Simulation summary

Task: estimate the optB86b-vdW result for stannite-type Ag2ZnSnS4 (remark: doubtful: it includes the strain energy of another functional's geometry).
Answer: ΔE_f -0.45 eV/atom

Task: estimate the GGA-PBEsol result for ordered Ga0.6Al0.4N [I-4m2].
Answer: lowest zone-center optical phonon frequency (negative if imaginary) 139.3 1/cm, average κ_L at 300 K 96.91 W m⁻¹ K⁻¹, phonon thermal conductivity perpendicular to the c-axis at 300 K 116.2 W m⁻¹ K⁻¹ and average lattice thermal conductivity of the isotopically pure crystal at 300 K 105.8 W m⁻¹ K⁻¹
As measured, Ga0.6Al0.4N (alloy, P63mc) has a thermal conductivity of 25 W/(m K) (300 K, 0.7 um thick HVPE film on sapphire, 3-omega).

Q: What does WC give for the tungsten gallium carbide W2GaC [R3m]?
A: The calculated energy gap is 0.00 eV.

Task: estimate the PET-OMat-S (machine-learned potential) result for ordered Rb0.75Na0.25I [Cmmm] (remark: without LO-TO splitting).
Answer: highest optical phonon frequency at Γ 98 1/cm

Task: estimate the GGA-PBEsol result for the francium thallium niobium selenide FrTl2NbSe4 [I-42m].
Answer: static ε_r 14.8

Q: What does RPA@r²SCAN give for the V-Pd compound VPd [P4/mmm]?
A: The ΔE_f is -0.26 eV/atom.

Task: estimate the AM05 result for H4PF [P-43m].
Answer: ⟨ε_∞⟩ 3.213, long-wavelength refractive index n_∞ averaged over polarisation directions 1.793 and optical birefringence (extraordinary minus ordinary) 0.000

Q: What does mTASK give for vacancy-ordered double perovskite Cs2HfBr6 [Fm-3m] (starting from the I4/m structure)?
A: The calculated smallest direct gap is 4.750 eV.

Task: estimate the LAK result for the yttrium gold arsenide YAu2As2 [P-3m1].
Answer: average volume per atom 22.6 Å3/atom

Q: What does HSE give for Ca2HgZn3O6 [P3m1]?
A: The calculated smallest direct gap is 1.336 eV and the directional harmonic mean hole mass ⟨1/m_h*⟩⁻¹ is 1.052 m0.

Task: estimate the r²SCAN result for the copper aluminum oxide CuAl5O8 [F-43m].
Answer: ΔE_f -2.90 eV/atom

Q: What does PET-MAD-S 1.6 (machine-learned potential) give for ordered NaSn0.5Ge0.5Cl3 [R3] (at the lattice parameters of Na2SnGeBr6) (remark: doubtful: a control may not isolate what it is meant to, or may not be quite as described)?
A: The lowest zone-center optical phonon frequency (negative if imaginary) is 25.50 1/cm.

Q: What does rev-vdW-DF2 give for Li2HgSiSe4 [I-42m]?
A: The lowest zone-center optical phonon frequency (negative if imaginary) is 38.76 1/cm.

Task: estimate the HSE result for ordered In0.75Ga0.25Te0.25S0.75 [Pm] (under biaxial strain of +1% in the (001) plane).
Answer: calculated energy gap 1.87 eV

Q: What does PET-OMAD-S (machine-learned potential) give for ordered CdS0.5Te0.5 [P3m1]?
A: The average volume per atom is 29.3 Å3/atom.

Q: What does HSE give for the yttrium gallium telluride YGaTe2 [Amm2]?
A: The average volume per atom is 26.5 Å3/atom.

Task: estimate the LDA+U result for the gadolinium lutetium cobalt silicide GdLuCo2Si2 [Imma].
Answer: DOS within ~0.4 eV of E_F 0.802 states/eV per atom, spin polarisation of the electronic states near the Fermi level 9.25 % and largest on-site spin moment 6.981 μ_B

Q: What does AM05 give for SrSn2Br5Cl [Cm]?
A: The calculated smallest direct gap is 2.631 eV.

Task: estimate the SevenNet-l3i5 (machine-learned potential) result for the zirconium nickel copper silicide ZrNiCuSi2 [I-4m2].
Answer: compression modulus 161 GPa

Task: estimate the SevenNet-0 (machine-learned potential) result for BNbO4 [F-43m].
Answer: ΔE_f -2.49 eV/atom

Task: estimate the HSEsol+SOC result for B19 MoIr (under biaxial strain of -1% in the (001) plane).
Answer: average volume per atom 14.1 Å3/atom
Experiment gives unstrained MoIr (Pmma) a volume of 14.64 Å³/atom (diffraction).

Task: estimate the GGA-PBEsol result for the titanium niobium molybdenum silicide Ti2NbMoSi4 [Pmm2].
Answer: DOS within ~0.2 eV of E_F 0.535 states/eV per atom

Task: estimate the r²SCAN result for ordered MgSe0.5Te0.5 [P3m1] (-1.5% biaxial strain parallel to (0001), zero out-of-plane strain).
Answer: E_strain 4.321 meV/atom and mean biaxial stress (tension positive) -1.580 GPa

Task: estimate the HSE result for the Li-Hf-Pt-Al compound LiHfPtAl [F-43m].
Answer: calculated energy gap 1.85 eV

Q: What does GGA-PBEsol give for AcAg2BSe4 [I222]?
A: The modulus of rigidity (Hill average) is 23.53 GPa, the Young's modulus E in the Hill approximation is 63.12 GPa, the maximum zone-centre phonon frequency ω_max of the modelled cell is 568.7 1/cm, the Poisson's ratio ν_H in the Hill approximation is 0.341, the longitudinal wave speed c_L in a polycrystal is 3.675 km/s and the transverse acoustic velocity v_T in polycrystalline form is 1.803 km/s.

Q: What does GGA-PBEsol give for the yttrium nickel silicide YNi2Si2 [I4/mmm]?
A: The DOS within ~0.2 eV of E_F is 0.613 states/eV per atom, the modulus of rigidity (Hill average) is 76.32 GPa, the Young's modulus E in the Hill approximation is 195.5 GPa, the C11 is 251.1 GPa, the C12 is 73.73 GPa and the C13 is 112.2 GPa.

Q: What does HSE give for CoP2O6 [P-31m] (at the lattice parameters of CoAs2O6)?
A: The largest on-site spin moment is 2.793 μ_B.

Task: estimate the SOGGA result for TeO2 [Fdd2].
Answer: average volume per atom 15.2 Å3/atom
Experiment gives TeO2 (P41212) a volume of 14.70 Å³/atom (diffraction).

Task: estimate the r²SCAN+D3(BJ) result for delafossite YCuO2 [R-3m] (+1% [11-20] uniaxial strain).
Answer: calculated energy gap 2.88 eV
In the lab, unstrained YCuO2 (phase not stated) shows an optical gap of 3.5 eV.

Task: estimate the MACE-MPA-0 (machine-learned potential) result for In2B3As4Sb [Cm] (remark: without LO-TO splitting).
Answer: highest optical phonon frequency at Γ 441 1/cm

Task: estimate the r²SCAN result for the copper vanadium oxide CuV2O6 [P-1] (under uniaxial strain of +1% in the [001] direction, other dimensions fixed).
Answer: largest on-site spin moment 0.664 μ_B, E_strain 0.473 meV/atom and uniaxial stress (+ tensile, − compressive) 1.248 GPa
Experimentally, CuV2O6 (P-1) has an ordered moment of 0.72 μB (for Cu, assuming one of two possible magnetic structures, extrapolated to 0 K, by neutron diffraction, on a powder).

Q: What does DD-RSH-CAM give for ordered Cs1.5Rb0.5CuP [Pm] (-3.6% biaxial strain parallel to (100), zero out-of-plane strain)?
A: The calculated smallest direct gap is 2.169 eV.